Computed values

## Ti₃ZrN₂ in No. 38
r2SCAN results
longitudinal sound speed in the polycrystalline material: 8.107 km/s
shear sound speed (polycrystalline): 4.622 km/s
Debye temperature from elastic constants: 646.6 K

## TiSi₃C₄ in No. 115, (001) biaxial strain, ε = -2%
PBEsol results
longitudinal sound speed in the polycrystalline material: 9.721 km/s
shear sound speed (polycrystalline): 4.750 km/s
Debye temperature from elastic constants: 721.0 K

## TiHf₃N₄ in No. 221
PBEsol results
longitudinal sound speed in the polycrystalline material: 6.588 km/s
shear sound speed (polycrystalline): 3.816 km/s
Debye temperature from elastic constants: 568.6 K

## ZnBeS₂ in No. 115, ε_[001] = -3.6%, uniaxial
PBEsol results
longitudinal sound speed in the polycrystalline material: 6.613 km/s
shear sound speed (polycrystalline): 3.623 km/s
Debye temperature from elastic constants: 473.7 K

## L12 Pt3Sn in Pm-3m, at 3 GPa
PET-OMAD-S (machine-learned potential) results
longitudinal sound speed in the polycrystalline material: 4.042 km/s
shear sound speed (polycrystalline): 1.878 km/s
Debye temperature from elastic constants: 250.8 K

## PbF2 in Fm-3m
PBEsol results
longitudinal sound speed in the polycrystalline material: 3.710 km/s
shear sound speed (polycrystalline): 1.739 km/s
Debye temperature from elastic constants: 226.5 K
experiment: longitudinal speed of sound = 3.431 km/s (fluorite, single crystal, 300 K, Hill average of single-crystal constants, ultrasonic pulse), transverse speed of sound = 1.72 km/s (fluorite, polycrystal), Debye temperature = 219 K (cubic)

## Heusler ZrCu2Al in Fm-3m
PET-OMAD-S (machine-learned potential) results
longitudinal sound speed in the polycrystalline material: 5.077 km/s
shear sound speed (polycrystalline): 2.363 km/s
Debye temperature from elastic constants: 323.6 K

## Al₃P₂N in No. 36
PET-OMAD-S (machine-learned potential) results
longitudinal sound speed in the polycrystalline material: 8.241 km/s
shear sound speed (polycrystalline): 4.459 km/s
Debye temperature from elastic constants: 584.2 K

## Zn₃MgLi₄As₄ in No. 215
PBEsol results
longitudinal sound speed in the polycrystalline material: 5.108 km/s
shear sound speed (polycrystalline): 3.104 km/s
Debye temperature from elastic constants: 392.7 K

## zinc-blende CdSe in F-43m
PET-OMAD-S (machine-learned potential) results
longitudinal sound speed in the polycrystalline material: 3.534 km/s
shear sound speed (polycrystalline): 1.605 km/s
Debye temperature from elastic constants: 177.1 K
experiment: CdSe (P63mc): longitudinal speed of sound = 3.86 km/s (single crystal, 300 K, piezoelectrically active mode), transverse speed of sound = 1.59 km/s, Debye temperature = 180 K

## Ca4Te3Se in Pm-3m
PBEsol results
longitudinal sound speed in the polycrystalline material: 4.271 km/s
shear sound speed (polycrystalline): 2.507 km/s
Debye temperature from elastic constants: 266.9 K

## Ca₆AsP₂I₃ in No. 12
PBEsol results
longitudinal sound speed in the polycrystalline material: 4.260 km/s
shear sound speed (polycrystalline): 2.488 km/s
Debye temperature from elastic constants: 267.3 K

## aurous iodide (AuI) in No. 216
PBEsol results
longitudinal sound speed in the polycrystalline material: 2.585 km/s
shear sound speed (polycrystalline): 0.899 km/s
Debye temperature from elastic constants: 95.52 K

## TaNbMo2 in Fm-3m
PET-OMat-S (machine-learned potential) results
longitudinal sound speed in the polycrystalline material: 5.064 km/s
shear sound speed (polycrystalline): 2.237 km/s
Debye temperature from elastic constants: 293.0 K

## CdV₃N in No. 221, lattice parameters set to Ni₃CdN values
PET-OMat-S (machine-learned potential) results
longitudinal sound speed in the polycrystalline material: 7.304 km/s
shear sound speed (polycrystalline): 3.259 km/s
Debye temperature from elastic constants: 486.0 K

## osmium monosilicide (OsSi) in No. 221
PET-OMAD-S (machine-learned potential) results
longitudinal sound speed in the polycrystalline material: 5.699 km/s
shear sound speed (polycrystalline): 3.066 km/s
Debye temperature from elastic constants: 437.5 K

## SnCuLi₂ in No. 216
PET-OMat-S (machine-learned potential) results
longitudinal sound speed in the polycrystalline material: 4.319 km/s
shear sound speed (polycrystalline): 2.489 km/s
Debye temperature from elastic constants: 329.5 K

## rock salt sodium iodide
PBE results
longitudinal sound speed in the polycrystalline material: 2.709 km/s
shear sound speed (polycrystalline): 1.527 km/s
Debye temperature from elastic constants: 154.7 K
experiment: longitudinal speed of sound = 2.72 km/s (298 K), transverse speed of sound = 1.518 km/s (NaCl structure, polycrystal, derived from elastic constants and density, VRH average), Debye temperature = 164 K (cubic, single crystal)

## lithium fluoride (LiF)
PET-OMAD-S (machine-learned potential) results
longitudinal sound speed in the polycrystalline material: 7.728 km/s
shear sound speed (polycrystalline): 4.574 km/s
Debye temperature from elastic constants: 753.8 K
experiment: longitudinal speed of sound = 7.16 km/s, transverse speed of sound = 4.29 km/s (298 K), Debye temperature = 736 K (calorimetric)

## fluorite-type Sn₂Pt in No. 225
PET-OMAD-S (machine-learned potential) results
longitudinal sound speed in the polycrystalline material: 3.230 km/s
shear sound speed (polycrystalline): 1.156 km/s
Debye temperature from elastic constants: 138.8 K

## WNbSi₄ in No. 65
PBEsol results
longitudinal sound speed in the polycrystalline material: 7.446 km/s
shear sound speed (polycrystalline): 4.642 km/s
Debye temperature from elastic constants: 633.7 K

## Hf3TiC4 in Pm-3m
PBEsol results
longitudinal sound speed in the polycrystalline material: 6.706 km/s
shear sound speed (polycrystalline): 4.084 km/s
Debye temperature from elastic constants: 591.5 K

## zinc monoxide (ZnO), (0001) biaxial strain, ε = -2.25%
PBEsol results
longitudinal sound speed in the polycrystalline material: 5.983 km/s
shear sound speed (polycrystalline): 2.527 km/s
Debye temperature from elastic constants: 376.6 K
experiment: unstrained ZnO (P63mc): longitudinal speed of sound = 6.4 km/s (300 K), transverse speed of sound = 2.84 km/s (Voigt-Reuss-Hill average of measured elastic constants), Debye temperature = 414 K (calorimetric, T→0 limit from published cryogenic heat capacities)

## Pb₃BaSe₄ in No. 221
PBEsol results
longitudinal sound speed in the polycrystalline material: 3.333 km/s
shear sound speed (polycrystalline): 1.832 km/s
Debye temperature from elastic constants: 195.3 K